DFT results

Calculations on SnGe₂SiO₈ in Cmmm, no. 65 with mBJ yield a harmonic average of the effective mass of holes over crystal directions of 1.764 m0.
With HSE06+D3, we obtain for Kr in P6₃/mmc, no. 194 a V/N of 56 Å^3/atom.
With PET-OMAD-S (machine-learned potential), we obtain for Ge₂SSe in P4/mmm, no. 123 a V/N of 20 Å^3/atom.
Calculations on MgIn₂HfO₆ in R3̄, no. 148 (uniaxial strain ∥ [11̄00]: -1%) with HSE06 yield a V/N of 12 Å^3/atom.
With r²SCAN+rVV10, we obtain for HfAlN in P4/nmm a heat of formation of -1.1 eV per atom.
Calculations on InB₃N₄ in R3m, no. 160 with SCAN+rVV10 yield a V/N of 8 Å^3/atom.
With WC, we obtain for VCrMnGe in F4̄3m, no. 216 (uniaxial strain ∥ [110]: -3.6%) (remark: doubtful: differences from other cells or methods may come from unequal k-meshes, smearings or other settings) a near-EF spin polarization of -54.40 %, a largest on-site spin moment of 1.181 μB, a magnetocrystalline anisotropy energy (positive for an easy axis) of -0.005 meV atom⁻¹ and a MAE per unit volume (positive for easy-axis anisotropy) of -0.066 MJ/m³.
With PBEsol, we obtain for GdCuSi in P6₃/mmc, no. 194 (-1.5% (101̄0) biaxial strain) a magnetic moment per atom of 2.4 μB/atom. Measurements on unstrained GdCuSi (AlB2 type, P6/mmm) find a saturation moment per atom of 2.3 μB.
Calculations on UReB₃ in P6₃/mmc, no. 194 (+2.4% (0001) biaxial strain) with r2SCAN yield a frequency of the lowest Γ-point optical mode (negative values denote imaginary frequencies) of 121.4 cm⁻¹.
With HSE06, we obtain for In₂Al₂BP₅ in Cm, no. 8 a V/N of 20 Å^3/atom.
Calculations on CuF₂ in Cmce, no. 64 with r²SCAN+D3(BJ)+SOC (remark: not the ground state) yield a largest on-site spin moment of 0.773 μB and a largest orbital moment magnitude on any atom of 0.080 μB. Experiment gives CuF2 (monoclinic distorted rutile, P21/c) an ordered moment of 0.75 μB (for Cu, neutron powder diffraction).
Calculations on FeCoPt in Pnma with r2SCAN yield a heat of formation of -0.1 eV per atom.
With PBEsol, we obtain for A15 Ta₃Sn (under an applied pressure of 6 GPa) a V/N of 18 Å^3/atom. In experiments on Ta3Sn (Pm-3n) at ambient pressure, the volume is 18.36 Å³/atom (diffraction).
With r2SCAN, we obtain for MgYPd₄SnPb in C2/m, no. 12 (under an applied pressure of 5 GPa) a d_max from Pd to its first coordination shell of 3.498 Å and a (V − V0)/V0 of -4.024 %.
With HSE06+D3, we obtain for CdSe in R3̄m, no. 166 a theoretical band gap of 1.3 eV. In experiments on CdSe (P63mc), the band gap is 1.73 eV (bulk).
Calculations on AgIrS₂ in P3̄m1, no. 164 with TM yield a harmonic average of the effective mass of holes over crystal directions of 0.375 m0.
Calculations on Ba₂PtCuSb₂ in P6̄m2, no. 187 with MN12-SX yield an average DOS within approximately ±0.2 eV of the Fermi level of 0.286 states/eV per atom.
Calculations on IrB in P6̄m2, no. 187 with mTASK yield an average DOS within approximately ±0.2 eV of the Fermi level of 0.358 states/eV per atom and an average vF of 4.783 10⁵ m/s.
Calculations on Pd₄Cu₃Ge in I4/mmm, no. 139 (+1.2% (001) biaxial strain) with r2SCAN yield a unit-cell edge length a of 4.375 Å, a c-axis lattice parameter of 11.41 Å, a ρ of 10.48 g/cm^3, an average nearest-neighbor distance of 2.600 Å, a minimum first-shell distance around Ge of 2.604 Å and a d_max from Ge to its first coordination shell of 3.094 Å.
Calculations on La2SiBr2 in R-3m with DD-r²SCANH yield a theoretical band gap of 0.9 eV.
With SevenNet-0 (machine-learned potential), we obtain for Mo₃Pd in Pm3̄n, no. 223 (remark: without LO-TO splitting) an ω_max(Γ) of 221 cm⁻¹.
Calculations on SnMoSeTe₃ in P6̄m2, no. 187 with LDA (remark: doubtful: it includes the strain energy of another functional's geometry) yield a heat of formation of -0.1 eV per atom.
Calculations on MgHfPtZn in P-42m with HSE12s yield an average DOS within approximately ±0.4 eV of the Fermi level of 0.315 states/eV per atom.
Calculations on HfTa₂Mn₃ in I4/mmm, no. 139 (I4/mmm ordering, 56% unlike pairs) with r2SCAN (remark: doubtful: it includes the strain energy of another functional's geometry) yield a heat of formation of -0.1 eV per atom.
Calculations on L12 PtCu₃ with PBEsol (remark: doubtful) yield an average vF of 5.078 10⁵ m/s.
Calculations on NaIn₂Br₃ in Immm, no. 71 with PBEsol yield an effective mass of electrons of 0.39 m0.
Calculations on Cs₂UO₄ in I4/mmm, no. 139 with PBEsol yield a static εr of 12.
With PET-MAD-S 1.6 (machine-learned potential), we obtain for TiW4Si3C8 in P3m1 a heat of formation of 0.2 eV per atom.
With PET-OMat-S (machine-learned potential), we obtain for Si3As4 in P-43m a heat of formation of 0.0 eV per atom.
Calculations on NaHS in P4/nmm, no. 129 with rev-vdW-DF2 yield a V/N of 19 Å^3/atom.
Calculations on Cd3HgS4 in Amm2 (+1.5% biaxial strain in the (010) plane, other dimensions held) with PBEsol yield a harmonic average of the effective mass of holes over crystal directions of 0.245 m0, a median optical transition energy of 4.510 eV, a strain energy per atom of 4.234 meV atom⁻¹ and an average in-plane normal stress (+ tensile, − compressive) of 1.892 GPa.
Calculations on MoPt₅Cu₄ in P4/mmm, no. 123 (+2% (001) biaxial strain) with EAM (force field) yield a V/N of 13 Å^3/atom.